First-principles data

Q: What does r2SCAN give for a neutral Ga-on-Al antisite in InGaAlAs3 (space group P3m1) (24-atom cell, from the pure elements) (remark: doubtful: it includes the strain energy of another functional's geometry)?
A: The energy of formation is 0.37 eV.

Q: What does MACE-MPA-0 (machine-learned potential) give for the (100) face of monoclinic magnesium metasilicate (MgSiO₃) (space group C2/m) (film thickness 6.2 Å)?
A: The specific surface energy is 0.19 J m⁻².

Task: estimate the PBEsol result for rutile vanadium dioxide.
Answer: electronic density of states near the Fermi level (within about 0.4 eV) 0.536 states/eV per atom, spin polarisation near the Fermi level 70.66 % and maximum site-projected spin moment 0.795 μB

Q: What does LDA give for a neutral monovacancy (site 1 of 2) in monoclinic carbon (C) (space group C2/m) (vs. pure elements, 36 atoms/cell) (remark: doubtful: it includes the strain energy of another functional's geometry)?
A: The energy of formation is 8.17 eV.

Q: What does PBEsol give for rhombohedral indium scandium gallium oxide (InScGa₂O₆) (space group R3)?
A: The density ρ is 6.029 g/cm^3, the average nearest-neighbour interatomic distance is 1.976 Å, the lattice constant a is 5.186 Å, the cell length c is 14.02 Å, the average distance from Ga to its 6 nearest neighbors is 2.011 Å and the average distance from Sc to its 6 nearest neighbors is 2.118 Å.

Q: What does PET-OMAD-S (machine-learned potential) give for a neutral As vacancy (site 2 of 2) in hexagonal titanium arsenide (TiAs) (space group P6₃/mmc) (As-rich limit, 32-atom supercell)?
A: The energy of formation is 3.46 eV.

Task: estimate the PBE result for LaRuSi3 (space group I4mm).
Answer: lattice constant a 4.279 Å, cell length c 9.993 Å, density ρ 5.886 g/cm^3, average nearest-neighbour interatomic distance 2.533 Å and shortest interatomic distance 2.379 Å
As measured, it has a = 4.264 Å (single crystal, 300 K, single-crystal X-ray diffraction).

Task: estimate the PBE+D3(BJ) result for monoclinic NbWS₂Se₂ (space group Cm).
Answer: electronic density of states near the Fermi level (within about 0.2 eV) 0.489 states/eV per atom

Q: What does PBEsol give for trigonal TaGeSi (0001) (space group P3₂12) (film thickness 8.9 Å)?
A: The specific surface energy is 2.28 J m⁻².

Q: What does r2SCAN give for orthorhombic Rb-K-Ba-Sr compound RbKBa₅Sr (space group Amm2)?
A: The electronic density of states near the Fermi level (within about 0.4 eV) is 1.466 states/eV per atom and the formation energy referenced to the P6̄m2 phases of RbKBa₆ and RbKSr₆ is -0.649 meV/atom.

Task: estimate the PBE result for the (11-20) surface of CdZnO2 (space group R3m) (6.9 Å film).
Answer: specific surface energy 0.61 J m⁻²

Task: estimate the LDA result for monoclinic Pt-Ni compound PtNi₃ (001) (space group C2/c) (film thickness 7.3 Å).
Answer: magnetization M 0.62 μB/atom

Q: What does MEAM (force field) give for tetragonal Ni-Mn-Fe compound Ni₂MnFe (110) (space group P4/mmm) (film thickness 3.7 Å)?
A: The specific surface energy is 1.92 J m⁻².

Q: What does PBE+rVV10L give for the (100) face of tetragonal hafnium cobalt nickel silicide (HfCoNiSi₂) (space group I4̄m2) (film thickness 7.4 Å)?
A: The calculated Eg is 0.00 eV.

Task: estimate the PBEsol result for a neutral N vacancy (site 6 of 8) in monoclinic Ge₂SiN₄ (space group Pm) (calculated in a cell of 28 atoms).
Answer: calculated largest eigenvalue gap in the neighborhood of the Fermi level 0.892 eV and calculated E_LUMO − E_HOMO 0.000 eV

Task: estimate the PBEsol result for orthorhombic Ta-W compound TaW₂ (100) (space group Fmmm) (film thickness 6.4 Å) (remark: doubtful: the cell's symmetry or starting geometry may have kept it from a lower structure).
Answer: electronic density of states near the Fermi level (within about 0.2 eV) 1.254 states/eV per atom